First-principles data

| Crystal | Space group | Method | Remark | Result | measured |
|---|---|---|---|---|---|
| MgNi5Al4 | P4/mmm | r²SCAN | - | volume 12.2 Å³/atom | - |
| Au6Zn2Ge | C2/m | r²SCAN | - | states at Fermi level with spin-orbit coupling 0.28 per eV per atom | - |
| Mg5Pt4Cu | P4/mmm | r²SCAN | - | interband ε2 (0.5 eV) 75; interband ε2 (0.75 eV) 37; interband ε2 (1 eV) 26; interband ε2 (1.25 eV) 23; interband ε2 (1.5 eV) 20; interband ε2 (2 eV) 15 | - |
| C19H13IN2O2 | P21, monoclinic | r²SCAN+rVV10 | - | electron density of states mass 13 m_e; effective density of conduction states at 300 K 1.1e+21 per cm³; distance to the next conduction band 0.00 eV; hole mass 6.4 m_e; hole density of states mass 8.3 m_e; effective density of valence states at 300 K 6e+20 per cm³ | - |
| C24H26N2O18 | P-1, triclinic | r²SCAN + spin-orbit coupling | - | r2SCAN gap with the coupling 3.18 eV | - |
| GaNiSi | P4/nmm, tetragonal | r²SCAN | - | absorption of a small sphere in water (400 to 700 nm) 15 μm²/μm³; absorption of a small sphere in water (700 to 1350 nm) 6.4 μm²/μm³ | - |
| AgPd12Y3 | P4/mmm, tetragonal | r²SCAN | - | interband ε2 (3 eV) 19; interband ε2 (5 eV) 8.3 | - |
| RbCdScCl6 | P-31c | r²SCAN+rVV10 | - | distance to the next valence band 0.00 eV | - |
| VCr4Te8 | P-3m1, trigonal | r²SCAN+rVV10 | - | sizes of spin moments (with spin-orbit coupling, V) 2.00 μB; sizes of spin moments (with spin-orbit coupling, Te) 0.19 μB; net spin moment (with spin-orbit coupling) 13.56 μB per formula unit | - |
| Al2IrSc8 | Immm, orthorhombic | r²SCAN | - | net spin moment (with spin-orbit coupling) 3.50 μB per formula unit | - |
| AlAgSeS | I212121, orthorhombic | r²SCAN | - | field gradient Vzz (Ag) 4.62 ×10²¹ V/m²; field gradient's asymmetry (Ag) 0.79; field gradient Vzz (Al) 0.27 ×10²¹ V/m²; field gradient's asymmetry (Al) 0.26; quadrupole coupling size (Al) 0.953 MHz; highest NQR line (Al) 0.282 MHz | - |
| β-UO2(SO4) | P21/c | r²SCAN shifted to the HSE06 gap + spin-orbit coupling | - | refractive index at long wavelengths 1.75; electronic permittivity 3.08; refractive index at 589 nm 1.79; birefringence at long wavelengths 0.073; birefringence at 589 nm 0.058; Abbe number 25 | - |
| CrKRbS3 | C2/c, monoclinic | r²SCAN+rVV10 | - | electrons per atom (filled shells, S 3p) 4.8; band centre from the valence band top (filled shells, S 3p) -2.23 eV | - |
| bismuth titanate | I4/mmm, tetragonal | r²SCAN shifted to the HSE06 gap + spin-orbit coupling | - | calculated onset above band gap 1.11 eV; onset of direct absorption at 10 per μm 3.78 eV; direct absorption at 589 nm 0.00 per μm; efficiency of an ideal solar cell 0.5 μm thick by direct absorption 1.2 % | - |
| Ti5As2S | Pbam, orthorhombic | r²SCAN | - | mean Bader basin volume (Ti) 11.5 Å³; mean Bader basin volume (As) 23.5 Å³; mean Bader basin volume (S) 20.1 Å³ | - |
| zircon-type holmium orthovanadate | - | r²SCAN | - | volume 13.1 Å³/atom | volume = 12.98 Å³/atom (diffraction) |
| Bi5In5Mg2 | C2/m, monoclinic | r²SCAN+rVV10 | - | resistivity times mean free path along worst axis 48.0 ×10⁻¹⁶ Ω m² | - |
| IrPdCaO6 | P-31c, trigonal | r²SCAN | - | gap slope with pressure -0.6 meV/GPa; calculated gap slope with log volume 0.06 eV; calculated least direct gap slope with log volume -0.06 eV; log moment slope with log volume 0.18; hydrostatic bulk modulus 98.8 GPa | - |
| Fe3Ni4Al | I4/mmm | r²SCAN | - | volume 11.4 Å³/atom | - |
| NiTa2Te2O10 | P-1 | HSE | - | calculated band gap 4.39 eV | - |
| BiTlCs2Br6 | P21/c, monoclinic | r²SCAN+rVV10 | - | nearest neighbours (Bi–Br) 2.86 Å; nearest neighbours (Tl–Br) 3.16 Å; nearest neighbours (Cs–Br) 3.60 Å | - |
| Zr5HfN3 | Cmmm, orthorhombic | r²SCAN | - | plasma frequency 3.79 eV; rms Fermi velocity 4.58 ×10⁵ m/s; resistivity times mean free path 16.1 ×10⁻¹⁶ Ω m²; lowest plasma frequency 2.90 eV; highest plasma frequency 5.06 eV; resistivity times mean free path along best axis 9.02 ×10⁻¹⁶ Ω m² | - |
| MnKFr2F6 | I4/mmm, tetragonal | r²SCAN+U | - | hole mass (along c) 2.7 m_e | - |
| ThAg2SrBr8 | P-1, triclinic | r²SCAN+rVV10 | - | electrons per atom (filled shells, Ag 4d) 9.9; band centre from the valence band top (filled shells, Ag 4d) -2.16 eV; electrons per atom (filled shells, Th 6d) 2.1; electrons per atom (filled shells, Th 5f) 0.6; band centre from the valence band top (filled shells, Th 5f) -1.87 eV; electrons per atom (filled shells, Br 4p) 5.4 | - |
| hafnium tin carbide | R3m, rhombohedral | r²SCAN | metallic, and in good metals electrons carry most of the heat | electronic thermal conductivity by Wiedemann Franz at 300 K 53 W/(m K); bulk over shear modulus 1.50; longitudinal sound speed 4.86 km/s; transverse sound speed 2.88 km/s; mean sound speed 3.19 km/s; Debye temperature 367 K; minimum lattice thermal conductivity 0.88 W/(m K) | - |
| K4HBrCl2 | P2/m, monoclinic | r²SCAN+rVV10 | - | mean Bader charge (K) 0.83 e; mean Bader charge (H) -0.80 e; mean Bader charge (Br) -0.83 e; mean Bader charge (Cl) -0.85 e | - |
| Ta2PbCs2O7 | Imm2, orthorhombic | r²SCAN | - | hole mass (along a) 1.3 m_e; hole mass (along c) 1.3 m_e | - |
| Y3IrSe2 | Fddd | r²SCAN | - | states at Fermi level with spin-orbit coupling 0.55 per eV per atom | - |
| Mn2Eu2BaO7 | Cmcm, orthorhombic | r²SCAN+U | - | mean Bader basin volume (Ba) 20.2 Å³; mean Bader basin volume (Eu) 15.8 Å³; mean Bader basin volume (Mn) 7.2 Å³; mean Bader basin volume (O) 12.3 Å³ | - |
| AlIr2YLa | Imm2, orthorhombic | r²SCAN | - | plasma frequency 2.73 eV; rms Fermi velocity 3.59 ×10⁵ m/s; resistivity times mean free path 27.5 ×10⁻¹⁶ Ω m²; lowest plasma frequency 1.80 eV; highest plasma frequency 3.98 eV; resistivity times mean free path along best axis 15.5 ×10⁻¹⁶ Ω m² | - |
| Zr8C2O | C2/m, monoclinic | r²SCAN | - | permittivity at 633 nm (ε1) 2.9; permittivity at 633 nm (ε2) 18 | - |
| GaAgY2 | Fm-3m, cubic | r²SCAN | - | permittivity at 633 nm (ε1) -1.8; permittivity at 633 nm (ε2) 17 | - |